Crystal, Symmetry, System, expt., Method, Remark, Result
HfZrC2O8, I-4m2, at 1.5 GPa, -, PBE0@PBE, -, calculated min. direct gap 7.718 eV
WCo7, #25, -, -, MACE-MPA-0 (machine-learned potential), without LO-TO splitting, ω_max(Γ) 242 1/cm
In2Te2S, -, two-dimensional (2D) nanosheet, -, DFT-PBE, -, ΔHf -0.26 eV/atom
tetragonal potassium niobate, -, under uniaxial strain of -1.5% in the [110] direction, -, GW (G₀W₀@PBE), -, calculated electronic band gap 2.85 eV
MgFeO2, #47, -, -, DFT-PBE, -, largest atomic spin magnetic moment 3.273 Bohr magnetons
Ge2SiP3, -, sheet, -, HSE06@PBE, -, E_vac − E_CBM 3.66 eV
AlBAs2, R3m, +2.4% uniaxial strain along [1-100], -, DFT-PBE, doubtful: the gap is so narrow that the bands may be inverted, CBM effective mass 0.10 mₑ
MoSiC2, P3m1, +3% biaxial strain in the (10-10) plane, -, DFT-r2SCAN, "doubtful: the average over energy may be far from the value at the Fermi level itself, and can even change the other way", density of states within about 0.2 eV of the Fermi energy 0.288 states/eV per atom
LiMg2, #164, -, -, DFT-PBEsol, -, V/N 21.7 Å³ per atom
RbCa2AsSe, I-4m2, -, -, DFT-PBE, -, lowest ω_opt(Γ) (< 0 if imaginary) 36.01 1/cm
HfO2 (hafnium oxide), #137, "(001) biaxial strain, ε = +3%", unstrained HfO2 (phase not stated): smallest direct gap 5.9 eV, HSE06@PBE, -, calculated min. direct gap 6.049 eV
Ti6GaPb, #187, -, -, PET-OMat-S (machine-learned potential), without LO-TO splitting, ω_max(Γ) 264 1/cm
Ga2BP3, #9, -, -, DFT (LDA), -, CBM effective mass 0.29 mₑ
ε-iron monosilicide, -, "(001) biaxial strain, ε = +1.6%", "unstrained FeSi (cubic B20, P213): band gap 0.07 eV (single crystal, infrared reflectivity)", HSEsol, "doubtful: the k-points may have missed a band edge, or a crossing of bands", calculated electronic band gap 1.40 eV
BaSr2Ti3O9, #164, "(0001) biaxial strain, ε = -0.5%", -, SevenNet-0 (machine-learned potential), -, V/N 12.5 Å³ per atom
4H-germanium, -, "(0001) biaxial strain, ε = +3%", -, DFT (LDA), -, energy relative to the unstrained structure 19.69 meV/atom; mean in-plane normal stress in the tension-positive convention 4.578 GPa
InGaZnO4 (IGZO), #160, -, InGaZnO4 (amorphous): electron mass 0.34 m_e, PBE+D3(BJ), -, CBM effective mass 0.19 mₑ
CaZn3O4, #156, -, -, DFT-PBEsol, -, ΔHf -1.78 eV/atom
ordered Ge0.25Si0.75, #156, at 2 GPa, "Ge0.25Si0.75 (diamond-type random alloy, Fd-3m): highest zone-centre phonon 502 cm⁻¹ (film, 300 K, Raman scattering)", DFT-PBEsol, without LO-TO splitting, ω_max(Γ) 502 1/cm
Sc5In2N7, #139, "(110) biaxial strain, ε = +1%", -, MACE-MPA-0 (machine-learned potential), -, energy relative to the unstrained structure 2.611 meV/atom; mean in-plane normal stress in the tension-positive convention 3.417 GPa
SnSiO4, C2, +2% biaxial strain in the (010) plane, -, MACE-MPA-0 (machine-learned potential), -, V/N 19.3 Å³ per atom
rock salt strontium oxide, #225, -, -, GLLB-SC, doubtful, hole conductivity effective mass (directional harmonic mean) 1.457 mₑ
TaCrAlC, #186, -, -, DFT-PBE, -, ΔHf -0.33 eV/atom
ScN (scandium nitride), #186, lattice fixed to that of InN, "ScN (Fm-3m): bulk modulus 221 GPa (powder, synchrotron XRD in a diamond anvil cell to 53.9 GPa)", PET-OMAD-S (machine-learned potential), -, bulk modulus 98 GPa